- ordered Na₀.₅Li₀.₅GeSiN₃ (space group Cm): HSE06@PBE calculated maximum bandgap in the neighbourhood of the Fermi energy 4.738 eV, calculated energy of the lowest unoccupied state relative to the highest occupied state 4.738 eV
- B2 W₀.₅Mo₀.₅, (1 1 0) facet, 13.3 Å film: LDA electron work function 5.11 eV
- W₂MoS₆ (space group Cm), 2D form, 2 layers: optB88-vdW calculated minimum direct energy gap 1.638 eV
- orthorhombic GeS (space group Pnma), sheet, 2 layers: r²SCAN IP 5.12 eV [measured: GeS (orthorhombic layered, Pnma): ionisation energy 5.74 eV (XPS)]
- α-Ti (space group P63/mmc), (11-20) surface, 10.3 Å film: AM05 (remark: doubtful) density of electronic states g(E) within roughly 0.2 eV on either side of the Fermi level 1.159 states/eV per atom
- ordered Sn₀.₅Ge₀.₅ (space group P3̄m1), (101̄0) facet, 11.1 Å film, hydrogen-capped: PET-MAD-S 1.6 (machine-learned potential) surface energy γ relative to the bulk crystal and gas-phase H₂ 0.285 J/m^2
- Zr₂TiS₃Se₃ (space group R3): GLLB-SC directionally averaged hole effective mass (harmonic mean) 0.301 m_0
- VPt₂Si₃ (space group Pmc2₁): GGA-PBE density of electronic states g(E) within roughly 0.4 eV on either side of the Fermi level 0.315 states/eV per atom
- Li₂AuSn (space group F4̄3m), (1 1 0) facet, 4.6 Å film: GGA-PBEsol electron work function 3.89 eV
- NaBaBi (space group P6̄2m), (101̄0) facet, 14.8 Å film: GGA-PBEsol CBM depth below vacuum 2.38 eV
- ordered Hf₀.₂₅Zr₀.₇₅S₂ (space group P3̄m1), 2D form, 2 layers: LDA IP 6.53 eV
- AgCuPO4 (space group P21/c): r2SCAN+D4 calculated maximum bandgap in the neighbourhood of the Fermi energy 1.900 eV, calculated energy of the lowest unoccupied state relative to the highest occupied state 0.108 eV
- black arsenic, 2D form, 2 layers: PBEsol+D3(BJ) density of electronic states g(E) within roughly 0.2 eV on either side of the Fermi level 0.042 states/eV per atom
- manganese aluminate spinel (space group Fd3̄m), neutral aluminum vacancy (V_Al), 28-atom cell, from the pure elements: r²SCAN defect formation enthalpy ΔHf 8.12 eV
- ZrWAlC (space group P6̄m2): PW91 density of electronic states g(E) within roughly 0.4 eV on either side of the Fermi level 0.506 states/eV per atom
- LaNiZn (space group P6̄2m), (101̄0) facet, 18.5 Å film: PW91 density of electronic states g(E) within roughly 0.2 eV on either side of the Fermi level 0.760 states/eV per atom
- ZnSnO3 (space group C2/m): SevenNet-l3i5 (machine-learned potential) VRH shear modulus G 30.66 GPa, isotropic Young's modulus in the Voigt–Reuss–Hill (VRH) scheme 80.58 GPa, Poisson's ratio (Voigt–Reuss–Hill average) 0.314, speed of sound (longitudinal, polycrystalline) 4.580 km/s, isotropic aggregate VS 2.384 km/s, elastic-constant Debye temperature TD 327.3 K
- alpha-PbO2-type germanium dioxide, (0 0 1) facet, 9.6 Å film: SCAN calculated band gap 2.88 eV [measured: bulk GeO2 (rutile, P42/mnm): band gap 4.68 eV]
- AsNbS₄ (space group Cm), 2D form, 2 layers: LDA (remark: doubtful) density of electronic states g(E) within roughly 0.2 eV on either side of the Fermi level 0.155 states/eV per atom
- CoPdNi (space group P3m1): GGA-PBEsol density of electronic states g(E) within roughly 0.2 eV on either side of the Fermi level 1.186 states/eV per atom, mean Fermi velocity ⟨vF⟩ 3.102 10⁵ m/s, spin polarization near the Fermi level -70.88 %, largest local magnetic moment (spin contribution) 1.850 Bohr magnetons
- anti-rutile dititanium nitride, (1 0 0) facet, 12.3 Å film: GGA-PBEsol density of electronic states g(E) within roughly 0.2 eV on either side of the Fermi level 0.875 states/eV per atom
- BiSbTe3 (space group R3m), sheet, 2 layers: HSE06@PBE calculated band gap 0.69 eV
- wurtzite magnesium telluride, (112̄0) facet, 13.7 Å film: r²SCAN calculated band gap 3.28 eV [measured: bulk MgTe (β, wurtzite, P63mc): band gap 3.49 eV (direct)]
- Ba2SnGe5 (space group Amm2): r²SCAN density of electronic states g(E) within roughly 0.4 eV on either side of the Fermi level 0.303 states/eV per atom
- Fe₂CoAl (space group P4/mmm): EAM (force field) (remark: doubtful: it relaxed to a cell whose proportions differ from the given one's by over 8%) single-crystal elastic constant C44 89.89 GPa
- Na2Li4InSb (space group R-3m), (10-10) surface, 5.6 Å film: GGA-PBEsol density of electronic states g(E) within roughly 0.2 eV on either side of the Fermi level 0.367 states/eV per atom
- In3As2Sb (space group P3m1), (11-20) surface, 8.8 Å film: GGA-PBEsol IP 4.79 eV
- NaBi (space group P4/mmm), (110) surface, 9.6 Å film: GGA-PBEsol electron work function 3.10 eV
- W₂MoSi₆ (space group Fmmm), (0 0 1) facet, 6.8 Å film: LDA density of electronic states g(E) within roughly 0.2 eV on either side of the Fermi level 0.699 states/eV per atom
- PbSnTeSe (space group P4/mmm): rev-vdW-DF2 (remark: doubtful: it includes the strain energy of another functional's geometry) enthalpy of mixing ΔH_mix from the P4/mmm end members PbSnTe₂ and PbSnSe₂ 44.60 meV per atom
- zinc silicon phosphide (ZnSiP₂) (space group P3m1), (112̄0) facet, 7.5 Å film: PBE+D3(BJ) IP 5.18 eV
- GeSb₂STe₃, neutral antisite antimony on the sulfur sublattice (Sb_S) in a sheet, 28-atom cell: GGA-PBEsol (remark: doubtful) total spin magnetic moment of the cell 0.359 Bohr magnetons, largest local magnetic moment (spin contribution) 0.020 Bohr magnetons